ScNbO4 (P2_1) | SevenNet-l3i5 (machine-learned potential) (remark: without LO-TO splitting) | highest zone-center phonon 760 cm-1
Sc4InN5 (C2/m), +1.6% uniaxial strain along [001] | DFT (PBEsol) | longest distance from In to its first shell of neighbours 2.322 Å | mean transverse strain -0.303 %
AuSbTe2 (R3m), -4.5% biaxial strain in the (11-20) plane | DFT (PBE) | density of states within about 0.2 eV of the Fermi level 0.560 states/eV per atom | mean in-plane stress, positive in tension -4.174 GPa
HfSSe, sheet, +3.2% uniaxial strain along a shortest lattice vector | DFT (PBEsol) | calculated band gap 0.69 eV
Sc4Y3N7 (C2/m) | DFT (PBEsol) | formation energy -1.92 eV/atom
Mg3HgSTe3 (Pmm2), ε = +1% along [100], all other strain components zero | DFT (PBEsol) | hole mass (harmonic mean over directions) 0.315 m_e | energy relative to the unstrained cell 0.570 meV/atom | uniaxial stress, positive in tension 0.588 GPa
LaTaO4 (P2/c) | DFT (PBE) | volume 14.1 Å³/atom [expt.: LaTaO4 (Cmc21): volume = 13.70 Å³/atom (diffraction)]
CaCrSi (P6_3/mmc) | DFT (PBE) | volume 21.7 Å³/atom
GeSSe, sheet, biaxially strained in plane by +1.5% | DFT (PBEsol) | calculated smallest direct gap 0.695 eV
57R-SiC (R3m) | DFT (r2SCAN) (remark: doubtful: it includes the strain energy of another functional's geometry) | formation energy -0.36 eV/atom [expt.: SiC (phase not stated): formation enthalpy = -15 kcal/mol (298 K)]
In2SeS (Amm2) | r2SCAN+D3(BJ) | volume 28.0 Å³/atom
Sr2HfSnO6 (P4/m) | DFT (r2SCAN) (remark: doubtful: it includes the strain energy of another functional's geometry) | formation energy -3.15 eV/atom